Within PBE, orthorhombic KRb3Ni2O4 in Amm2 is found to have a lattice parameter a of 5.935 Å, a b-axis length of 5.941 Å, a cell length c of 13.07 Å, a density of 3.438 g/cc, an average distance from each atom to its closest neighbor of 2.165 Å and an average distance between Ni and its 2 nearest neighbours of 1.700 Å. alpha-Al was studied in PBE, where its lattice parameter a equals 4.042 Å, its density equals 2.714 g/cc, its average distance from each atom to its closest neighbor equals 2.858 Å and its average distance between Al and its 12 nearest neighbours equals 2.858 Å. When Al (Fm-3m) is measured, a = 4.05 Å (fcc) and the density is 2.699 g/cm³ (99.996% Al). monoclinic Be<sub>3</sub>Ti in C2/m, No. 12 was studied in PBEsol, where its lattice parameter a equals 7.697 Å, its b-axis length equals 4.444 Å and its cell length c equals 7.487 Å. Within r²SCAN, Ga substituting for Al in B2 NiAl in Pm-3m (6.25% Ga) is found to have a lattice parameter a of 2.862 Å, a mean dopant-site bond length (CN = 8) of 2.482 Å and a volume change per atom of 0.106 %. A N<sub>O</sub> center (next to 2 Hf) in tetragonal ordered Hf<sub>0.5</sub>Zr<sub>0.5</sub>O<sub>2</sub> in P-4m2, No. 115 (1 in every 16 substituted) was studied in PBE, where its lattice parameter a equals 3.636 Å, its cell length c equals 5.228 Å, its mean dopant-site bond length (CN = 2) equals 2.097 Å and its volume change per atom equals 0.723 %. Within PBEsol, N substituting for O (site 2 of 6) in Pb3ZrTi2O9 in Pmm2 (11.1% N) is found to have a lattice parameter a of 3.941 Å, a b-axis length of 12.05 Å, a cell length c of 4.215 Å, a mean dopant-site bond length (CN = 2) of 2.134 Å and a volume change per atom of 0.292 %. Within r²SCAN, monoclinic In<sub>2</sub>AlGaP<sub>4</sub> in Cm, No. 8 is found to have a lattice parameter a of 13.30 Å, a b-axis length of 4.010 Å, a cell length c of 6.975 Å, a density of 4.079 g/cc, an average distance from each atom to its closest neighbor of 2.412 Å and a β angle of the conventional unit cell of 99.89 deg. trigonal ordered In<sub>0.5</sub>Ga<sub>0.5</sub>As in P3m1, No. 156 was studied in PBEsol, where its lattice parameter a equals 4.147 Å, its cell length c equals 6.852 Å, its density equals 5.441 g/cc, its average distance from each atom to its closest neighbor equals 2.510 Å and its average distance between In and its 4 nearest neighbours equals 2.598 Å. Within PBE+D3(BJ), monoclinic In<sub>3</sub>Se<sub>2</sub>S in Cm, No. 8 is found to have a lattice parameter a of 20.62 Å, a b-axis length of 3.975 Å, a cell length c of 8.520 Å, a density of 5.278 g/cc, an average distance from each atom to its closest neighbor of 2.594 Å and a β angle of the conventional unit cell of 105.6 deg. A Mg<sub>Ag</sub> center (6-fold site) in monoclinic Ag<sub>2</sub>PbO<sub>2</sub> in C2/c, No. 15 (25% Mg doping) was studied in PBE, where its lattice parameter a equals 9.697 Å, its b-axis length equals 9.449 Å, its cell length c equals 6.948 Å, its mean dopant-site bond length (CN = 2) equals 2.036 Å and its volume change per atom equals 2.107 %. Within PBEsol, monoclinic W<sub>2</sub>Mo<sub>5</sub> in C2/m, No. 12 is found to have a lattice parameter a of 9.414 Å, a b-axis length of 4.432 Å, a cell length c of 5.200 Å, a density of 13.04 g/cc, an average distance from each atom to its closest neighbor of 2.713 Å and a β angle of the conventional unit cell of 95.69 deg. hexagonal ZrN in P6<sub>3</sub>/mmc, No. 194 was studied in PBE, where its lattice parameter a equals 3.194 Å and its cell length c equals 5.495 Å. Within r²SCAN, B substituting for N (next to 3 Hf and 3 Nb) in Hf3ZrNb4N8 in P-6m2 (1 in 16) is found to have a lattice parameter a of 6.138 Å, a cell length c of 5.525 Å, a mean dopant-site bond length (CN = 6) of 2.248 Å and a volume change per atom of 0.981 %. Within r²SCAN, HfZrTi2Si8 in Cm is found to have a lattice parameter a of 7.197 Å, a b-axis length of 7.211 Å and a cell length c of 7.321 Å. Within PBEsol, a S<sub>As</sub> center (site 5 of 6) in monoclinic Ga<sub>2</sub>AlAs<sub>3</sub> in Cm, No. 8 (8.33% S doping) is found to have a lattice parameter a of 20.85 Å, a b-axis length of 4.041 Å, a cell length c of 6.973 Å, a mean dopant-site bond length (CN = 4) of 2.477 Å and a volume change per atom of 0.196 %. Within PBEsol, a Ga<sub>Ni</sub> center in rhombohedral CoNiCu<sub>4</sub> in R-3m, No. 166 (1 in every 4 substituted) is found to have a lattice parameter a of 3.845 Å, a cell length c of 18.77 Å, a mean dopant-site bond length (CN = 8) of 2.403 Å and a volume change per atom of 1.492 %. A Zr<sub>Hf</sub> center in tetragonal Hf<sub>2</sub>Pd in I4/mmm, No. 139 (10% Zr doping) was studied in r²SCAN, where its lattice parameter a equals 3.271 Å, its cell length c equals 10.80 Å, its mean dopant-site bond length (CN = 14) equals 3.146 Å and its volume change per atom equals 0.475 %. Within PBE+D3(BJ), trigonal HfTe<sub>2</sub> in P-3m1, No. 164 is found to have a lattice parameter a of 3.888 Å and a cell length c of 6.568 Å. When HfTe2 (P-3m1) is measured, a = 3.949, c = 6.651 Å (octahedral coordination). Pb2CGe in P63mc was studied in PBE, where its lattice parameter a equals 4.111 Å, its cell length c equals 14.19 Å, its density equals 7.982 g/cc, its average distance from each atom to its closest neighbor equals 2.462 Å and its closest atom–atom distance equals 2.342 Å. TiIrO4 in Cmmm was studied in PBE, where its lattice parameter a equals 6.484 Å, its b-axis length equals 6.532 Å, its cell length c equals 3.091 Å, its density equals 7.713 g/cc, its average distance from each atom to its closest neighbor equals 1.991 Å and its closest atom–atom distance equals 1.986 Å. chalcopyrite AgGaSe<sub>2</sub> was studied in PBE, where its lattice parameter a equals 6.046 Å and its cell length c equals 11.27 Å. When AgGaSe2 (I-42d) is measured, a = 5.992, c = 10.883 Å (diffraction). Within PBEsol, a W<sub>Ti</sub> center in orthorhombic TiMoAl<sub>4</sub> in Amm2, No. 38 (-1% biaxial strain in the (010) plane (indexed on the ordered cell), 16.7% W doping) is found to have a lattice parameter a of 3.913 Å, a b-axis length of 3.890 Å, a cell length c of 11.88 Å, a mean dopant-site bond length (CN = 12) of 2.794 Å and a volume change per atom of 0.173 %. cubic Mn in Fm-3m, No. 225 was studied in PBE (remark: doubtful), where its lattice parameter a equals 3.502 Å. A Sb<sub>Si</sub> center in monoclinic Mg<sub>2</sub>GeSiN<sub>4</sub> in P2<sub>1</sub>, No. 4 (1 in every 4 substituted) was studied in PBEsol, where its lattice parameter a equals 5.500 Å, its b-axis length equals 5.164 Å, its cell length c equals 6.574 Å, its mean dopant-site bond length (CN = 4) equals 2.075 Å and its volume change per atom equals 4.260 %. Cd substituting for Ga (site 3 of 4) in Li2Ga2AlGe in P1 (1 in 8) was studied in PBEsol, where its lattice parameter a equals 4.254 Å, its b-axis length equals 7.456 Å, its cell length c equals 7.960 Å, its mean dopant-site bond length (CN = 7) equals 2.748 Å and its volume change per atom equals 1.545 %. A Sb<sub>Te</sub> center (site 3 of 3) in trigonal ordered MoS<sub>0.5</sub>Te<sub>1.5</sub> in P3m1, No. 156 (8.33% Sb doping) was studied in rev-vdW-DF2, where its lattice parameter a equals 3.424 Å, its cell length c equals 13.60 Å, its mean dopant-site bond length (CN = 3) equals 2.776 Å and its volume change per atom equals -0.912 %. Within PBE, a 2D sheet of Hf<sub>3</sub>S<sub>5</sub>Se is found to have a lattice parameter a of 3.676 Å, a b-axis length of 9.702 Å, an average distance from each atom to its closest neighbor of 2.566 Å, a thickness between the outermost atoms of 3.097 Å and an average distance between Se and its 3 nearest neighbours of 2.691 Å. Within PBEsol, hcp Cd is found to have a lattice parameter a of 2.926 Å, a cell length c of 5.628 Å, a density of 8.945 g/cc, an average distance from each atom to its closest neighbor of 2.926 Å and a closest atom–atom distance of 2.926 Å. In the lab, Cd (P63/mmc) shows a = 2.97, c = 5.61 Å (hexagonal) and a density of 8.65 g/cm³ (distorted hexagonal). rhombohedral LuGa<sub>2</sub>AlO<sub>6</sub> in R3, No. 146 was studied in PBEsol, where its lattice parameter a equals 5.091 Å and its cell length c equals 13.58 Å. orthorhombic K<sub>2</sub>PdAs<sub>2</sub> in Cmcm, No. 63 was studied in PBE, where its lattice parameter a equals 6.547 Å, its b-axis length equals 14.60 Å, its cell length c equals 6.078 Å, its density equals 3.824 g/cc, its average distance from each atom to its closest neighbor equals 2.847 Å and its closest atom–atom distance equals 2.440 Å. Experimentally, K2PdAs2 (Cmcm) has a = 6.536, b = 14.121, c = 6.025 Å (on the paper's own axes). Within LDA, a Mg<sub>Li</sub> center (9-fold site) in hexagonal Li<sub>3</sub>Sb in P6<sub>3</sub>/mmc, No. 194 (16.7% Mg doping) is found to have a lattice parameter a of 4.712 Å, a cell length c of 8.200 Å, a mean dopant-site bond length (CN = 9) of 2.959 Å and a volume change per atom of 7.674 %. A Mo<sub>Ta</sub> center (site 1 of 2) in rhombohedral LiAgTa<sub>2</sub>O<sub>6</sub> in R3, No. 146 (1 in every 8 substituted) was studied in PBEsol, where its lattice parameter a equals 5.336 Å, its cell length c equals 13.82 Å, its mean dopant-site bond length (CN = 6) equals 1.952 Å and its volume change per atom equals -0.451 %.